DFT results

| Compound | Symmetry | System | experimental value | Method | Remark | Calculated band gap [eV] |
|---|---|---|---|---|---|---|
| monoclinic BiYNa<sub>2</sub>Se<sub>4</sub> | P2/m | - | - | B3PW91 | - | 2.7 |
| orthorhombic Ir<sub>2</sub>MoTa | Cmmm | - | - | optB88-vdW | - | 0.0 |
| rhombohedral Cu<sub>3</sub>Hg<sub>2</sub>S<sub>3</sub>Te<sub>2</sub> | R3m | - | - | HSE06 | - | 0.0 |
| orthorhombic CaMgO<sub>2</sub> | Pmmn | - | - | HSE06 | - | 5.9 |
| orthorhombic ordered GaP<sub>0.25</sub>As<sub>0.75</sub> | Amm2 | - | GaP0.25As0.75 (alloy, F-43m): band gap = 1.72 eV (film, photoluminescence) | PBEsol | - | 0.7 |
| 2H-WTe2 | P63/mmc | +0.8% biaxial strain in the (0001) plane | WTe2 (1T', 6-layer polytype): band gap = 0.06 eV (quantum spin Hall monolayer on bilayer graphene/6H-SiC, scanning tunneling spectroscopy) | HSE06 | - | 1.2 |
| trigonal Te | P3<sub>1</sub>21 | at 1.5 GPa | Te (P3121) at ambient pressure: band gap = 0.34 eV (crystalline Te) | r2SCAN | - | 0.2 |
| CuSiO3 | Pmma | - | CuSiO3 (dehydrated dioptase, R-3): band gap = 3.52 eV (powder, 300 K, UV-VIS reflectance) | RS-DDH | not the ground state | 4.7 |
| Au2ZnSiSe4 | I-4 | - | - | rev-vdW-DF2 | - | 0.0 |
| A15 V3Ga | Pm-3n | +3% biaxial strain in the (001) plane | unstrained V3Ga (Pm-3n): band gap = 0 eV (a metal, no gap) | AM05 | - | 0.0 |
| monoclinic Zn<sub>3</sub>ZrY<sub>2</sub> | C2/m | - | - | HSE06 | - | 0.0 |
| tetragonal Al<sub>4</sub>P<sub>2</sub>AsSb | P-4m2 | - | - | sX-LDA | - | 1.0 |
| CaLaSi2 | Cmcm | on the lattice of BaLaSi2 | - | HSE06 | - | 0.0 |
| BaLaS2F | P4/nmm | +1% biaxial strain in the (100) plane, other dimensions held | - | revPBE0 | - | 2.2 |
| orthorhombic HgAg<sub>2</sub>GeS<sub>2</sub>Te<sub>2</sub> | Fmm2 | - | - | r2SCAN | - | 0.0 |
| monoclinic Mg<sub>2</sub>Ge<sub>2</sub>P<sub>3</sub>Sb | C2 | - | - | SCAN | - | 1.3 |
| orthorhombic Au<sub>3</sub>NbTa | Cmcm | - | - | HSE06 | - | 0.0 |
| hexagonal BaRbAs | P6<sub>3</sub>/mmc | fixed KBaAs cell | - | sX-LDA | - | 0.9 |
| hexagonal RhB | P-6m2 | - | - | MS2 | - | 0.0 |
| orthorhombic ordered HgSe<sub>0.5</sub>Te<sub>0.5</sub> | Pmm2 | - | - | ωB97X | doubtful: the run may have ended in a false, metastable or unconverged electronic or spin state | 1.4 |
| rhombohedral PbCdBr<sub>6</sub> | R-3 | - | - | DD-r²SCANH | - | 1.2 |
| YIr2Al3 | P6/mmm | - | - | HSEsol | - | 0.0 |
| orthorhombic MoReB<sub>2</sub> | Amm2 | fixed ReCrB<sub>2</sub> cell | - | HSE06 | - | 0.0 |
| anti-CdI2-type Ti<sub>2</sub>O | - | +1% strain applied along the [1-100] axis | - | HISS | - | 0.0 |